Simulation summary

| compound | space group | experiment | theory | remark | result |
|---|---|---|---|---|---|
| Sc3MoO6 | R-3 | - | r2SCAN+U | - | B/G 2.48; longitudinal wave speed c_L 7.95 km s⁻¹; shear-wave speed c_s 4.07 km s⁻¹; mean sound velocity v_m 4.56 km s⁻¹; Debye characteristic temperature 592 K; minimal lattice thermal conductivity (k_min) 1.7 W m⁻¹ K⁻¹ |
| Sc2RhGe2 | P4/mbm | - | DFT (r2SCAN) | - | 3d-projected electron count per Sc site in the occupied bands 1.9; Sc 3d-band center vs. E_F (occupied states) -2.06 eV; 4d-projected electron count per Rh site in the occupied bands 8.4; Rh 4d-band center vs. E_F (occupied states) -2.68 eV; 4s-projected electron count per Ge site in the occupied bands 1.3; Ge 4s-band center vs. E_F (occupied states) -9.32 eV |
| Al12Si | Im-3 | - | DFT (r2SCAN) | - | atomic volume 16.6 Å³ per atom |
| Rb2KAgO | P4/mmm | - | r2SCAN+rVV10 | - | E_hull 112 meV per atom; atomization energy per atom 2.32 eV/atom; crystal density 3.45 g cm⁻³ |
| Sc12Ni5In | Immm | - | DFT (r2SCAN) | - | resistivity–mean free path product along the worst axis 38.5 ×10⁻¹⁶ Ω m² |
| ScFeAl4 | Pmma | - | DFT (r2SCAN) | metallic, and in good metals electrons carry most of the heat | B/G 1.47; longitudinal wave speed c_L 7.23 km s⁻¹; shear-wave speed c_s 4.32 km s⁻¹; mean sound velocity v_m 4.78 km s⁻¹; Debye characteristic temperature 563 K; minimal lattice thermal conductivity (k_min) 1.4 W m⁻¹ K⁻¹ |
| Rh2Sn3 | P6_3/mmc | - | DFT (r2SCAN) | - | 4d-projected electron count per Rh site in the occupied bands 8.5; Rh 4d-band center vs. E_F (occupied states) -2.43 eV; 5s-projected electron count per Sn site in the occupied bands 1.4; Sn 5s-band center vs. E_F (occupied states) -7.52 eV; 5p-projected electron count per Sn site in the occupied bands 2.4; Sn 5p-band center vs. E_F (occupied states) -3.36 eV |
| La3N2S | P-3m1 | - | DFT (r2SCAN) | - | interband imaginary permittivity ε″ at 3 eV 3.7; interband imaginary permittivity ε″ at 5 eV 7.2 |
| Sr3Pa2ZrN6 | C2/m | - | DFT (r2SCAN) | - | 6d-projected electron count per Pa site in the occupied bands 2.0; Pa 6d-band center vs. E_F (occupied states) -4.19 eV; 5f-projected electron count per Pa site in the occupied bands 1.5; Pa 5f-band center vs. E_F (occupied states) -2.83 eV; 4d-projected electron count per Zr site in the occupied bands 2.2; Zr 4d-band center vs. E_F (occupied states) -3.56 eV |
| MgGeSe3 | P2_1/m | - | r2SCAN+rVV10 | - | magnitude of the Ge quadrupole coupling constant 32.5 MHz; Ge NQR frequency ν_NQR (highest line) 5.39 MHz |
| Sc4PdAu2Zn | R-3m | - | DFT (r2SCAN) | - | electronic density of states at the Fermi level N(E_F) 0.59 per eV per atom |
| MgScInI6 | P312 | - | r2SCAN+SOC | - | energy separation of the spin-split valence bands 9 meV; k-linear spin-splitting coefficient of the valence band 0.23 eV Å; energy separation of the spin-split conduction bands 0.00 meV |
| SrCaCu3 | Cmcm | - | DFT (r2SCAN) | - | real part of the dielectric function at 633 nm -6.4; ε″(633 nm) 10 |
| K3YSc2S6 | C2/m | - | DFT (r2SCAN) | - | E_hull 8 meV per atom; atomization energy per atom 4.78 eV/atom; crystal density 2.82 g cm⁻³ |
| Ag7Zn2GaSn2 | Cmmm | - | DFT (r2SCAN) | - | average volume of silver atoms by Bader partitioning 18.6 Å³; average volume of zinc atoms by Bader partitioning 15.4 Å³; average volume of gallium atoms by Bader partitioning 16.0 Å³; average volume of tin atoms by Bader partitioning 22.2 Å³ |
| Ti9ZnIn2 | P4/mmm | - | DFT (r2SCAN) | - | resistivity–mean free path product along the worst axis 27.3 ×10⁻¹⁶ Ω m²; current spin polarisation P 26 % |
| Cs6AgCl5 | C2/m | - | r2SCAN+rVV10 shifted to the HSE06 gap | - | long-wavelength index of refraction 1.72; clamped-ion dielectric permittivity ε(∞) 2.96; refractive index n (λ = 589 nm) 1.81; optical anisotropy Δn in the long-wavelength limit 0.003; optical anisotropy Δn (589 nm) 0.006; ν_d 8.1 |
| ζ-vanadium pentoxide | - | V2O5 (Pmmn): volume 12.80 Å³/atom (292 K, diffraction) | DFT (r2SCAN) | - | atomic volume 12.5 Å³ per atom |
| RaSnF4 | P4/nmm | - | r2SCAN+rVV10 | - | average volume of radium atoms by Bader partitioning 26.0 Å³; average volume of tin atoms by Bader partitioning 22.6 Å³; average volume of fluorine atoms by Bader partitioning 14.1 Å³ |
| LiMnVF6 | P321 | - | r2SCAN+U | - | average volume of lithium atoms by Bader partitioning 2.9 Å³; average volume of manganese atoms by Bader partitioning 10.0 Å³; average volume of vanadium atoms by Bader partitioning 7.8 Å³; average volume of fluorine atoms by Bader partitioning 13.5 Å³ |
| KCu5V3O13 | P-1 | - | DFT (r2SCAN) | - | hole effective mass at 18° from the a axis 17 m0; effective hole mass at 17 degrees from the direction perpendicular to the a–c plane 50 m0 |
| CaY4Au5 | P4/mmm | - | DFT (r2SCAN) | - | partial DOS of Ca 3d states at E_F per eV and Ca atom 0.40; partial DOS of Y 4d states at E_F per eV and Y atom 0.69; partial DOS of Au 5d states at E_F per eV and Au atom 0.076 |
| Pd5Te7 | C2/m | - | DFT (r2SCAN) | - | D(E_F) with spin-orbit interaction 0.51 per eV per atom |
| NaSr3BiO6 | R-3c | - | DFT (r2SCAN) | - | ⟨q_Bader⟩(Na) 0.86 e; ⟨q_Bader⟩(Sr) 1.60 e; ⟨q_Bader⟩(Bi) 2.48 e; ⟨q_Bader⟩(O) -1.36 e |